Relaxed structures from a DFT study of Sb on P's site in GaP (F-43m)

They can include metastable forms and reference structures, such as a clean host or a free molecule. Learned potentials proposed many of the starting structures, and made any amorphous part.

A periodic cell (Ga27P26Sb), relaxed in r2SCAN:
54
Lattice="-8.178 0 8.178 0 8.178 8.178 -8.178 8.178 0" pbc="T T T"
Ga -5.452 5.452 0.001
Ga -2.729 0.005 2.722
Ga -5.446 2.733 2.728
Ga -8.172 5.45 2.722
Ga -0.094 2.827 2.822
Ga -5.351 8.082 2.825
P -4.084 4.092 4.09
P -6.816 6.793 4.112
P -9.562 9.535 4.113
Ga -5.451 0.005 5.446
Ga -2.723 2.729 5.45
Ga -10.903 5.456 5.452
Ga -5.453 5.452 5.451
Ga -8.172 8.183 5.457
Ga -5.452 10.904 5.455
P -6.822 4.111 6.793
P -9.537 6.815 6.815
P -4.083 6.813 6.81
P -12.238 9.537 6.789
P -6.811 9.542 6.819
P -9.54 12.269 6.815
Ga -5.352 2.828 8.079
Ga -0.098 8.083 8.077
Ga -8.172 5.46 8.181
Ga -2.724 5.454 8.178
Ga -10.898 8.182 8.179
Ga -5.445 8.176 8.173
Ga -8.179 10.909 8.174
Ga -2.729 10.903 8.18
P -9.559 4.111 9.532
P -12.24 6.792 9.538
P -6.812 6.821 9.542
Sb -14.989 9.54 9.54
P -9.536 9.541 9.54
P -4.092 9.541 9.541
P -12.239 12.29 9.548
P -6.811 12.264 9.539
P -9.562 14.97 9.546
Ga -10.9 5.453 10.9
Ga -5.452 5.46 10.899
Ga -8.182 8.177 10.906
Ga -10.897 10.903 10.901
P -9.541 6.813 12.27
P -12.243 9.547 12.288
P -6.811 9.54 12.261
P -14.982 12.291 12.289
P -9.539 12.27 12.267
P -12.264 14.993 12.266
Ga -10.901 8.185 13.629
Ga -8.172 10.903 13.621
Ga -16.352 13.631 13.63
P -9.557 9.55 14.971
P -12.264 12.268 14.993
P -14.987 14.972 14.969

A periodic cell (Ga27P26Sb, charge +2), relaxed in r2SCAN:
54
Lattice="-8.178 0 8.178 0 8.178 8.178 -8.178 8.178 0" pbc="T T T"
Ga -5.455 5.45 0.005
Ga -8.169 5.449 2.72
Ga -2.73 5.463 2.732
Ga -0.107 2.889 2.835
Ga -5.341 8.091 2.837
P -4.089 4.07 4.084
P -6.818 6.781 4.11
P -9.546 9.512 4.098
Ga -5.443 5.462 5.445
Ga -2.725 2.749 5.45
Ga -10.902 5.462 5.452
Ga -0.006 5.462 5.457
Ga -8.161 8.187 5.463
Ga -5.448 10.905 5.466
P -6.834 4.108 6.785
P -9.542 6.816 6.81
P -4.083 6.8 6.81
P -12.255 9.513 6.806
P -6.806 9.532 6.822
P -9.535 12.246 6.818
Ga -5.341 2.889 8.068
Ga -0.107 8.094 8.065
Ga -8.176 5.483 8.177
Ga -2.717 5.463 8.168
Ga -10.891 8.187 8.191
Ga -5.445 8.178 8.173
Ga -8.173 10.903 8.18
Ga -2.738 10.904 8.176
P -9.567 4.108 9.519
P -12.243 6.781 9.534
P -6.812 6.812 9.541
Sb -14.99 9.525 9.541
P -9.532 9.532 9.545
P -4.094 9.532 9.536
P -6.812 12.252 9.539
P -9.559 14.957 9.547
P -12.233 12.287 9.563
Ga -5.448 5.484 10.904
Ga -8.181 8.178 10.906
Ga -2.734 8.188 10.888
Ga -10.887 10.904 10.905
Ga -5.453 10.904 10.9
P -9.541 6.799 12.269
P -12.238 9.544 12.293
P -6.817 9.53 12.258
P -14.969 12.287 12.297
P -9.54 12.266 12.268
P -12.259 14.994 12.271
Ga -10.901 8.188 13.629
Ga -5.463 8.187 13.618
Ga -8.176 10.905 13.612
P -9.563 9.546 14.965
P -12.262 12.265 14.992
P -14.984 14.958 14.971

A periodic cell (Ga27P26Sb, charge +2, atomic moments summing to 1.2 μB), relaxed in r2SCAN with forces of up to 0.11 eV/Å left:
54
Lattice="-8.178 0 8.178 0 8.178 8.178 -8.178 8.178 0" pbc="T T T"
Ga -5.454 5.447 0.012
Ga -8.16 5.447 2.721
Ga -2.729 5.46 2.734
Ga -0.134 2.862 2.846
Ga -5.317 8.085 2.858
P -4.091 4.085 4.086
P -6.819 6.794 4.108
P -9.563 9.517 4.117
Ga -2.724 2.753 5.449
Ga -5.444 5.458 5.45
Ga -10.9 5.458 5.452
Ga -0.009 5.458 5.45
Ga -8.166 8.185 5.469
Ga -2.726 8.17 5.451
Ga -5.448 10.9 5.477
P -6.837 4.104 6.79
P -9.539 6.811 6.812
P -4.091 6.81 6.821
P -12.235 9.517 6.788
P -6.81 9.536 6.823
P -9.529 12.261 6.823
Ga -5.326 2.862 8.036
Ga -0.138 8.086 8.03
Ga -8.175 5.473 8.181
Ga -2.722 5.459 8.163
Ga -10.883 8.185 8.186
Ga -5.453 8.18 8.181
Ga -8.169 10.904 8.183
Ga -2.749 10.904 8.179
P -9.566 4.106 9.517
P -12.243 6.794 9.53
P -6.813 6.813 9.54
Sb -14.986 9.524 9.547
P -9.529 9.536 9.541
P -4.094 9.537 9.54
P -6.81 12.259 9.541
P -12.24 12.276 9.567
P -9.552 14.972 9.559
Ga -5.457 5.47 10.897
Ga -8.173 8.18 10.9
Ga -2.745 8.187 10.897
Ga -10.875 10.899 10.906
Ga -5.452 10.906 10.9
P -9.533 6.81 12.263
P -6.813 9.537 12.258
P -12.232 9.554 12.298
P -14.966 12.275 12.291
P -9.537 12.274 12.265
P -12.262 14.985 12.268
Ga -5.456 8.187 13.606
Ga -8.175 10.903 13.603
P -9.573 9.559 14.958
P -12.265 12.273 14.992
P -14.973 14.971 14.976

A periodic cell (Ga27P26Sb, charge +1, atomic moments summing to 0.6 μB), relaxed in r2SCAN with forces of up to 0.10 eV/Å left:
54
Lattice="-8.178 0 8.178 0 8.178 8.178 -8.178 8.178 0" pbc="T T T"
Ga -0.103 2.86 2.821
Ga -5.348 8.086 2.824
P -4.087 4.08 4.081
P -6.82 6.787 4.103
P -9.555 9.523 4.101
Ga -2.727 2.738 5.447
Ga -10.904 5.457 5.447
Ga -5.448 5.459 5.44
Ga -8.167 8.184 5.456
Ga -5.449 10.902 5.454
P -6.828 4.11 6.781
P -9.54 6.813 6.808
P -4.085 6.805 6.807
P -12.25 9.52 6.795
P -6.808 9.536 6.815
P -9.537 12.254 6.812
Ga -5.35 2.86 8.068
Ga -0.106 8.086 8.065
Ga -8.175 5.469 8.175
Ga -2.724 5.453 8.168
Ga -10.894 8.183 8.181
Ga -5.447 8.177 8.17
Ga -8.174 10.903 8.174
Ga -2.733 10.902 8.173
Ga -5.454 13.628 8.175
P -9.567 4.11 9.522
P -12.245 6.788 9.529
P -6.812 6.814 9.537
Sb -14.994 9.53 9.532
P -9.535 9.536 9.539
P -4.092 9.537 9.533
P -6.811 12.257 9.534
P -9.562 14.959 9.54
P -12.242 12.283 9.551
Ga -10.907 5.461 10.9
Ga -5.451 5.468 10.896
Ga -8.179 8.178 10.9
Ga -2.732 8.184 10.887
Ga -10.895 10.902 10.899
Ga -5.451 10.904 10.898
Ga -8.172 13.625 10.893
P -9.539 6.806 12.262
P -12.244 9.543 12.283
P -6.815 9.534 12.257
P -14.978 12.284 12.286
P -9.541 12.266 12.262
P -12.262 14.992 12.261
Ga -8.18 5.455 13.626
Ga -10.904 8.182 13.62
Ga -5.458 8.182 13.615
Ga -8.177 10.902 13.613
P -9.567 9.544 14.96
P -12.265 12.264 14.988
P -14.987 14.962 14.963

A periodic cell (Ga64P63Sb), relaxed in r2SCAN:
128
Lattice="-10.904 0 10.904 0 10.904 10.904 -10.904 10.904 0" pbc="T T T"
Ga -2.73 2.727 0.001
Ga -8.18 8.177 0.001
Ga -5.452 2.726 2.724
Ga -8.179 5.453 2.725
Ga -2.744 5.47 2.726
Ga -10.902 8.177 2.724
Ga -5.437 8.163 2.727
Ga -0.105 2.832 2.83
Ga -8.075 10.802 2.829
P -4.093 4.091 4.089
P -6.815 6.813 4.089
P -9.54 9.512 4.119
P -12.299 12.269 4.121
Ga -8.179 2.727 5.451
Ga -2.744 2.729 5.469
Ga -5.453 5.453 5.452
Ga -0.001 5.47 5.468
Ga -13.63 8.178 5.451
Ga -8.178 8.164 5.467
Ga -2.726 8.179 5.451
Ga -10.903 10.907 5.455
Ga -5.438 10.906 5.467
Ga -8.18 13.63 5.455
P -6.815 4.091 6.811
P -9.547 6.817 6.815
P -4.089 6.816 6.815
P -12.268 9.541 6.815
P -6.815 9.541 6.817
P -14.994 12.261 6.814
P -9.541 12.268 6.815
P -12.268 14.995 6.817
Ga -10.903 2.726 8.175
Ga -5.435 2.729 8.16
Ga -13.63 5.452 8.178
Ga -8.178 5.47 8.16
Ga -2.726 5.453 8.178
Ga -16.356 8.178 8.177
Ga -10.905 8.182 8.18
Ga -5.453 8.179 8.178
Ga -0.001 8.164 8.161
Ga -13.627 10.905 8.181
Ga -8.179 10.906 8.177
Ga -2.742 10.906 8.162
Ga -10.904 13.631 8.177
Ga -5.455 13.631 8.18
Ga -8.178 16.354 8.181
P -9.542 4.121 9.51
P -12.268 6.816 9.54
P -6.815 6.819 9.54
P -14.993 9.541 9.54
P -9.54 9.543 9.541
P -4.092 9.541 9.539
P -17.687 12.269 9.508
P -12.266 12.269 9.542
P -6.817 12.266 9.542
P -14.99 14.995 9.54
P -9.543 14.992 9.542
P -12.268 17.717 9.54
Ga -8.074 2.833 10.799
Ga -0.104 10.802 10.8
Ga -10.903 5.457 10.905
Ga -5.436 5.47 10.903
Ga -13.628 8.182 10.903
Ga -8.179 8.179 10.904
Ga -2.743 8.163 10.902
Ga -16.353 10.907 10.905
Ga -10.904 10.905 10.904
Ga -5.452 10.905 10.904
Ga -13.631 13.631 10.904
Ga -8.179 13.63 10.904
Ga -10.904 16.357 10.904
Ga -5.456 16.355 10.903
P -12.298 4.121 12.266
P -14.993 6.817 12.261
P -9.541 6.816 12.266
P -17.688 9.511 12.268
P -12.266 9.543 12.268
P -6.816 9.543 12.265
Sb -20.445 12.27 12.266
P -14.993 12.268 12.267
P -9.541 12.267 12.267
P -4.089 12.268 12.266
P -17.688 15.025 12.267
P -12.266 14.992 12.265
P -6.817 14.992 12.268
P -14.994 17.721 12.273
P -9.542 17.72 12.266
P -12.298 20.415 12.266
Ga -8.18 5.457 13.628
Ga -10.904 8.179 13.629
Ga -5.455 8.182 13.631
Ga -13.63 10.905 13.629
Ga -8.179 10.905 13.629
Ga -2.73 10.907 13.628
Ga -16.354 13.63 13.628
Ga -10.904 13.63 13.629
Ga -13.628 16.354 13.629
P -12.268 6.819 14.993
P -14.991 9.541 14.993
P -9.543 9.543 14.991
P -17.69 12.268 15.022
P -12.266 12.266 14.991
P -6.817 12.269 14.991
P -20.445 15.025 15.024
P -14.992 14.994 14.992
P -9.54 14.992 14.991
P -17.719 17.72 14.993
P -12.268 17.719 14.992
P -14.993 20.445 14.993
Ga -8.177 8.183 16.352
Ga -10.904 10.905 16.355
Ga -5.456 10.904 16.352
Ga -13.628 13.631 16.353
Ga -16.356 16.356 16.355
Ga -10.905 16.355 16.353
P -12.269 9.541 17.716
P -14.994 12.273 17.718
P -9.542 12.268 17.718
P -17.719 14.994 17.719
P -12.267 14.994 17.718
P -20.439 17.721 17.718
P -14.993 17.718 17.718
P -17.719 20.445 17.719
Ga -8.181 10.908 19.078
P -12.297 12.269 20.415
P -14.994 14.994 20.444
P -17.719 17.719 20.444
P -20.446 20.415 20.414

A periodic cell (Ga64P63Sb, charge +1, atomic moments summing to 0.6 μB), relaxed in r2SCAN:
128
Lattice="-10.904 0 10.904 0 10.904 10.904 -10.904 10.904 0" pbc="T T T"
Ga -8.179 5.454 2.725
Ga -2.747 5.475 2.728
Ga -5.437 8.165 2.729
Ga -0.11 2.851 2.835
Ga -8.072 10.804 2.832
P -4.093 4.086 4.087
P -6.814 6.809 4.09
P -9.541 9.508 4.118
P -12.294 12.26 4.116
Ga -2.742 2.736 5.466
Ga -5.452 5.454 5.452
Ga -0.004 5.474 5.47
Ga -13.629 8.18 5.45
Ga -8.175 8.165 5.466
Ga -10.899 10.908 5.458
Ga -8.179 13.63 5.457
P -6.816 4.087 6.81
P -9.546 6.814 6.813
P -4.09 6.813 6.814
P -12.268 9.54 6.814
P -6.814 9.539 6.817
P -14.994 12.261 6.815
P -9.54 12.267 6.816
P -12.267 14.99 6.818
Ga -5.439 2.737 8.163
Ga -13.632 5.454 8.176
Ga -8.176 5.475 8.157
Ga -2.728 5.453 8.176
Ga -16.357 8.18 8.178
Ga -10.905 8.183 8.179
Ga -5.454 8.182 8.178
Ga -0.005 8.164 8.161
Ga -13.627 10.907 8.181
Ga -8.178 10.906 8.178
Ga -10.903 13.631 8.179
Ga -5.455 13.633 8.179
Ga -8.178 16.355 8.18
P -9.545 4.12 9.507
P -12.27 6.815 9.538
P -6.816 6.817 9.54
P -14.993 9.54 9.539
P -9.541 9.54 9.54
P -4.093 9.539 9.539
P -17.692 12.259 9.514
P -12.266 12.266 9.542
P -6.816 12.264 9.54
P -14.99 14.99 9.541
P -9.542 14.99 9.542
P -12.27 17.712 9.537
Ga -8.069 2.851 10.793
Ga -0.108 10.803 10.795
Ga -10.905 5.463 10.903
Ga -5.434 5.474 10.899
Ga -13.629 8.183 10.903
Ga -8.18 8.183 10.904
Ga -2.743 8.164 10.899
Ga -16.35 10.908 10.909
Ga -10.904 10.906 10.904
Ga -5.454 10.906 10.903
Ga -13.628 13.631 10.905
Ga -8.179 13.631 10.903
Ga -2.733 13.631 10.903
Ga -10.905 16.358 10.903
Ga -5.456 16.355 10.903
Ga -8.181 19.08 10.906
P -12.301 4.12 12.263
P -14.995 6.814 12.261
P -9.542 6.815 12.266
P -17.689 9.508 12.267
P -12.268 9.54 12.267
P -6.816 9.54 12.266
Sb -20.446 12.265 12.265
P -14.992 12.267 12.268
P -9.541 12.265 12.267
P -4.091 12.266 12.264
P -17.687 15.023 12.27
P -12.266 14.991 12.266
P -6.817 14.99 12.267
P -14.993 17.717 12.271
P -9.542 17.715 12.265
P -12.298 20.411 12.266
Ga -8.179 5.464 13.628
Ga -10.904 8.183 13.628
Ga -5.454 8.183 13.629
Ga -13.63 10.907 13.629
Ga -8.18 10.905 13.628
Ga -2.733 10.908 13.624
Ga -16.351 13.63 13.629
Ga -10.905 13.631 13.629
Ga -5.455 13.63 13.627
Ga -13.629 16.355 13.63
Ga -10.901 19.08 13.627
P -12.268 6.817 14.992
P -14.991 9.54 14.993
P -9.543 9.54 14.992
P -17.69 12.267 15.022
P -12.268 12.265 14.992
P -6.817 12.266 14.991
P -20.442 15.023 15.025
P -14.993 14.992 14.993
P -9.541 14.991 14.99
P -17.718 17.719 14.994
P -12.267 17.716 14.991
P -14.993 20.443 14.993
Ga -13.63 8.182 16.354
Ga -8.178 8.183 16.353
Ga -16.341 10.908 16.371
Ga -10.905 10.906 16.354
Ga -5.456 10.907 16.352
Ga -13.628 13.633 16.353
Ga -8.181 13.631 16.353
Ga -16.355 16.358 16.356
Ga -10.905 16.355 16.352
P -12.27 9.539 17.715
P -14.994 12.271 17.717
P -9.543 12.266 17.716
P -17.719 14.993 17.719
P -12.268 14.992 17.718
P -20.441 17.718 17.718
P -14.993 17.719 17.718
P -17.719 20.444 17.718
Ga -13.648 10.908 19.063
Ga -8.184 10.908 19.074
Ga -10.904 13.63 19.075
P -12.299 12.267 20.413
P -14.995 14.993 20.443
P -17.72 17.717 20.444
P -20.446 20.411 20.413

A periodic cell (Ga27P26Sb, charge +1, net moment 1 μB), relaxed in HSE06:
54
Lattice="-8.178 0 8.178 0 8.178 8.178 -8.178 8.178 0" pbc="T T T"
Ga -0.111 2.878 2.833
Ga -5.336 8.077 2.836
P -4.092 4.079 4.08
P -6.816 6.784 4.104
P -9.553 9.516 4.098
Ga -2.724 2.745 5.443
Ga -10.9 5.453 5.445
Ga -5.447 5.458 5.444
Ga -8.163 8.179 5.457
Ga -5.45 10.899 5.457
P -6.829 4.11 6.781
P -9.543 6.817 6.807
P -4.087 6.807 6.807
P -12.25 9.519 6.792
P -6.811 9.536 6.815
P -9.536 12.256 6.812
Ga -5.34 2.875 8.059
Ga -0.115 8.075 8.052
Ga -8.176 5.473 8.172
Ga -2.72 5.46 8.164
Ga -10.893 8.181 8.186
Ga -5.447 8.177 8.169
Ga -8.173 10.902 8.175
Ga -2.736 10.901 8.168
Ga -5.455 13.623 8.177
P -9.567 4.111 9.518
P -12.244 6.783 9.532
P -6.813 6.816 9.534
Sb -14.995 9.519 9.535
P -9.532 9.536 9.539
P -4.09 9.536 9.531
P -12.236 12.29 9.548
P -6.815 12.26 9.537
P -9.562 14.962 9.539
Ga -10.906 5.457 10.903
Ga -5.452 5.472 10.897
Ga -8.178 8.175 10.901
Ga -2.736 8.178 10.886
Ga -10.893 10.899 10.898
Ga -5.452 10.902 10.893
Ga -8.174 13.625 10.894
P -9.543 6.808 12.262
P -12.239 9.542 12.288
P -6.817 9.539 12.255
P -14.976 12.29 12.292
P -9.539 12.263 12.259
P -12.263 14.991 12.267
Ga -8.184 5.459 13.626
Ga -10.903 8.18 13.625
Ga -5.465 8.181 13.612
Ga -8.179 10.9 13.613
P -9.566 9.544 14.96
P -12.265 12.268 14.985
P -14.987 14.959 14.964

A periodic cell (Ga27P26Sb), relaxed in HSE06:
54
Lattice="-8.178 0 8.178 0 8.178 8.178 -8.178 8.178 0" pbc="T T T"
Ga -5.452 5.452 0.001
Ga -2.729 0.005 2.722
Ga -5.446 2.733 2.728
Ga -8.172 5.45 2.722
Ga -0.094 2.827 2.822
Ga -5.351 8.082 2.825
P -4.084 4.092 4.09
P -6.816 6.793 4.112
P -9.562 9.535 4.113
Ga -5.451 0.005 5.446
Ga -2.723 2.729 5.45
Ga -10.903 5.456 5.452
Ga -5.453 5.452 5.451
Ga -8.172 8.183 5.457
Ga -5.452 10.904 5.455
P -6.822 4.111 6.793
P -9.537 6.815 6.815
P -4.083 6.813 6.81
P -12.238 9.537 6.789
P -6.811 9.542 6.819
P -9.54 12.269 6.815
Ga -5.352 2.828 8.079
Ga -0.098 8.083 8.077
Ga -8.172 5.46 8.181
Ga -2.724 5.454 8.178
Ga -10.898 8.182 8.179
Ga -5.445 8.176 8.173
Ga -8.179 10.909 8.174
Ga -2.729 10.903 8.18
P -9.559 4.111 9.532
P -12.24 6.792 9.538
P -6.812 6.821 9.542
Sb -14.989 9.54 9.54
P -9.536 9.541 9.54
P -4.092 9.541 9.541
P -12.239 12.29 9.548
P -6.811 12.264 9.539
P -9.562 14.97 9.546
Ga -10.9 5.453 10.9
Ga -5.452 5.46 10.899
Ga -8.182 8.177 10.906
Ga -10.897 10.903 10.901
P -9.541 6.813 12.27
P -12.243 9.547 12.288
P -6.811 9.54 12.261
P -14.982 12.291 12.289
P -9.539 12.27 12.267
P -12.264 14.993 12.266
Ga -10.901 8.185 13.629
Ga -8.172 10.903 13.621
Ga -16.352 13.631 13.63
P -9.557 9.55 14.971
P -12.264 12.268 14.993
P -14.987 14.972 14.969

A periodic cell (Ga27P26Sb, charge +2, net moment 2 μB), relaxed in HSE06:
54
Lattice="-8.178 0 8.178 0 8.178 8.178 -8.178 8.178 0" pbc="T T T"
Ga -5.452 5.443 0.013
Ga -8.159 5.442 2.724
Ga -2.73 5.46 2.739
Ga -0.159 2.879 2.866
Ga -5.295 8.071 2.881
P -4.089 4.082 4.085
P -6.82 6.793 4.112
P -9.565 9.509 4.12
Ga -2.724 2.755 5.449
Ga -5.439 5.457 5.448
Ga -10.9 5.457 5.453
Ga -0.017 5.458 5.451
Ga -8.164 8.183 5.476
Ga -2.726 8.164 5.45
Ga -5.448 10.899 5.481
P -6.84 4.108 6.786
P -9.54 6.811 6.811
P -4.093 6.811 6.82
P -12.233 9.508 6.786
P -6.809 9.537 6.825
P -9.53 12.257 6.822
Ga -5.306 2.88 8.008
Ga -0.163 8.072 8.002
Ga -8.174 5.477 8.181
Ga -2.722 5.459 8.155
Ga -10.876 8.184 8.189
Ga -5.453 8.181 8.182
Ga -8.167 10.903 8.185
Ga -2.755 10.904 8.179
P -9.568 4.109 9.515
P -12.24 6.793 9.529
P -6.813 6.816 9.54
P -9.527 9.539 9.542
P -4.097 9.539 9.539
P -6.81 12.259 9.542
Sb -14.98 9.515 9.557
P -12.242 12.275 9.57
P -9.553 14.974 9.564
Ga -5.458 5.476 10.898
Ga -8.172 8.182 10.9
Ga -2.752 8.188 10.897
Ga -10.87 10.898 10.907
Ga -5.452 10.905 10.9
P -9.533 6.811 12.261
P -6.813 9.54 12.256
P -12.225 9.559 12.304
P -14.965 12.276 12.291
P -9.538 12.276 12.266
P -12.261 14.984 12.268
Ga -5.456 8.187 13.598
Ga -8.175 10.903 13.598
P -9.581 9.565 14.949
P -12.265 12.275 14.991
P -14.968 14.972 14.974

A periodic cell (Ga27P26Sb, charge +2), relaxed in HSE06:
54
Lattice="-8.178 0 8.178 0 8.178 8.178 -8.178 8.178 0" pbc="T T T"
Ga -2.733 5.464 2.732
Ga -0.114 2.909 2.841
Ga -5.327 8.082 2.85
P -4.091 4.069 4.084
P -6.82 6.783 4.108
P -9.54 9.505 4.094
Ga -2.724 2.755 5.45
Ga -5.443 5.464 5.442
Ga -10.901 5.46 5.452
Ga -0.007 5.468 5.461
Ga -8.157 8.185 5.468
Ga -5.445 10.902 5.469
P -6.836 4.11 6.784
P -9.543 6.817 6.809
P -4.084 6.799 6.81
P -12.259 9.505 6.811
P -6.805 9.533 6.821
P -9.534 12.245 6.818
Ga -0.122 8.084 8.047
Ga -5.334 2.909 8.058
Ga -8.175 5.488 8.178
Ga -2.711 5.468 8.167
Ga -10.886 8.185 8.196
Ga -5.445 8.178 8.173
Ga -8.172 10.898 8.181
Ga -2.742 10.902 8.175
Ga -5.455 13.621 8.185
P -9.568 4.11 9.516
P -12.245 6.783 9.532
P -6.812 6.817 9.541
Sb -14.994 9.504 9.538
P -9.532 9.533 9.547
P -4.094 9.533 9.535
P -6.813 12.248 9.54
P -12.232 12.288 9.562
P -9.554 14.962 9.552
Ga -5.449 5.487 10.903
Ga -8.181 8.178 10.907
Ga -2.738 8.187 10.886
Ga -10.884 10.901 10.908
Ga -5.454 10.9 10.899
Ga -8.167 13.622 10.898
P -9.543 6.799 12.268
P -12.233 9.544 12.298
P -6.819 9.532 12.257
P -14.969 12.289 12.299
P -9.54 12.268 12.268
P -12.258 14.994 12.271
Ga -10.9 8.184 13.631
Ga -5.466 8.186 13.612
Ga -8.177 10.902 13.609
P -9.568 9.55 14.962
P -12.262 12.268 14.991
P -14.979 14.96 14.975

A periodic cell (Ga27P26Sb, charge +1, net moment 1 μB), relaxed in DD-RSH-CAM with forces of up to 0.10 eV/Å left:
54
Lattice="-8.178 0 8.178 0 8.178 8.178 -8.178 8.178 0" pbc="T T T"
Ga -0.114 2.882 2.836
Ga -5.332 8.073 2.84
P -4.092 4.079 4.08
P -6.819 6.783 4.105
P -9.554 9.515 4.098
Ga -2.724 2.744 5.444
Ga -10.9 5.453 5.445
Ga -5.447 5.458 5.444
Ga -8.163 8.179 5.458
Ga -5.449 10.898 5.459
P -6.832 4.112 6.779
P -9.543 6.817 6.806
P -4.086 6.807 6.807
P -12.25 9.517 6.791
P -6.811 9.536 6.816
P -9.536 12.256 6.812
Ga -0.119 8.071 8.048
Ga -5.337 2.879 8.055
Ga -8.176 5.474 8.172
Ga -2.72 5.459 8.164
Ga -10.892 8.181 8.186
Ga -5.447 8.176 8.169
Ga -8.173 10.902 8.175
Ga -2.737 10.9 8.168
Ga -5.455 13.621 8.177
P -9.569 4.112 9.515
P -12.243 6.783 9.529
P -6.813 6.817 9.534
Sb -14.995 9.521 9.535
P -9.531 9.536 9.539
P -4.091 9.536 9.531
P -6.814 12.259 9.537
P -9.563 14.961 9.541
P -12.235 12.291 9.551
Ga -10.906 5.456 10.903
Ga -5.452 5.474 10.897
Ga -8.178 8.175 10.902
Ga -2.737 8.179 10.886
Ga -10.892 10.898 10.898
Ga -5.452 10.902 10.894
Ga -8.173 13.624 10.894
P -9.543 6.807 12.263
P -12.237 9.545 12.289
P -6.817 9.539 12.254
P -14.973 12.291 12.293
P -9.54 12.264 12.26
P -12.263 14.992 12.267
Ga -8.184 5.458 13.626
Ga -10.903 8.18 13.625
Ga -5.465 8.181 13.611
Ga -8.178 10.9 13.612
P -9.568 9.546 14.959
P -12.264 12.268 14.984
P -14.985 14.958 14.963

A periodic cell (Ga27P26Sb), relaxed in DD-RSH-CAM with forces of up to 0.10 eV/Å left:
54
Lattice="-8.178 0 8.178 0 8.178 8.178 -8.178 8.178 0" pbc="T T T"
Ga -5.452 5.452 0.001
Ga -2.729 0.005 2.722
Ga -5.446 2.733 2.728
Ga -8.172 5.45 2.722
Ga -0.094 2.827 2.822
Ga -5.351 8.082 2.825
P -4.084 4.092 4.09
P -6.816 6.793 4.112
P -9.562 9.535 4.113
Ga -5.451 0.005 5.446
Ga -2.723 2.729 5.45
Ga -10.903 5.456 5.452
Ga -5.453 5.452 5.451
Ga -8.172 8.183 5.457
Ga -5.452 10.904 5.455
P -6.822 4.111 6.793
P -9.537 6.815 6.815
P -4.083 6.813 6.81
P -12.238 9.537 6.789
P -6.811 9.542 6.819
P -9.54 12.269 6.815
Ga -5.352 2.828 8.079
Ga -0.098 8.083 8.077
Ga -8.172 5.46 8.181
Ga -2.724 5.454 8.178
Ga -10.898 8.182 8.179
Ga -5.445 8.176 8.173
Ga -8.179 10.909 8.174
Ga -2.729 10.903 8.18
P -9.559 4.111 9.532
P -12.24 6.792 9.538
P -6.812 6.821 9.542
Sb -14.989 9.54 9.54
P -9.536 9.541 9.54
P -4.092 9.541 9.541
P -12.239 12.29 9.548
P -6.811 12.264 9.539
P -9.562 14.97 9.546
Ga -10.9 5.453 10.9
Ga -5.452 5.46 10.899
Ga -8.182 8.177 10.906
Ga -10.897 10.903 10.901
P -9.541 6.813 12.27
P -12.243 9.547 12.288
P -6.811 9.54 12.261
P -14.982 12.291 12.289
P -9.539 12.27 12.267
P -12.264 14.993 12.266
Ga -10.901 8.185 13.629
Ga -8.172 10.903 13.621
Ga -16.352 13.631 13.63
P -9.557 9.55 14.971
P -12.264 12.268 14.993
P -14.987 14.972 14.969

A periodic cell (Ga27P26Sb, charge +2, net moment 2 μB), relaxed in DD-RSH-CAM:
54
Lattice="-8.178 0 8.178 0 8.178 8.178 -8.178 8.178 0" pbc="T T T"
Ga -5.452 5.442 0.013
Ga -8.158 5.441 2.723
Ga -2.73 5.459 2.738
Ga -0.162 2.882 2.869
Ga -5.291 8.069 2.884
P -4.09 4.083 4.086
P -6.822 6.793 4.112
P -9.565 9.507 4.12
Ga -2.724 2.754 5.449
Ga -5.44 5.457 5.448
Ga -10.9 5.457 5.453
Ga -0.015 5.458 5.451
Ga -8.163 8.183 5.477
Ga -2.726 8.163 5.45
Ga -5.447 10.899 5.483
P -6.843 4.109 6.785
P -9.541 6.811 6.811
P -4.093 6.81 6.821
P -12.232 9.505 6.785
P -6.81 9.538 6.826
P -9.53 12.258 6.823
Ga -5.303 2.883 8.006
Ga -0.166 8.07 8
Ga -8.174 5.478 8.181
Ga -2.722 5.458 8.156
Ga -10.875 8.184 8.189
Ga -5.453 8.181 8.182
Ga -8.167 10.903 8.185
Ga -2.756 10.903 8.179
P -9.57 4.11 9.512
P -12.24 6.793 9.527
P -6.813 6.817 9.54
P -9.525 9.539 9.542
P -4.098 9.54 9.539
P -6.81 12.258 9.542
Sb -14.981 9.516 9.555
P -12.24 12.276 9.573
P -9.553 14.973 9.565
Ga -5.458 5.476 10.898
Ga -8.172 8.181 10.9
Ga -2.753 8.187 10.896
Ga -10.868 10.898 10.907
Ga -5.452 10.905 10.9
P -9.533 6.811 12.261
P -6.813 9.54 12.255
P -12.223 9.562 12.306
P -14.962 12.277 12.292
P -9.538 12.278 12.266
P -12.261 14.984 12.268
Ga -5.457 8.186 13.597
Ga -8.175 10.903 13.597
P -9.583 9.568 14.948
P -12.265 12.276 14.991
P -14.966 14.971 14.973
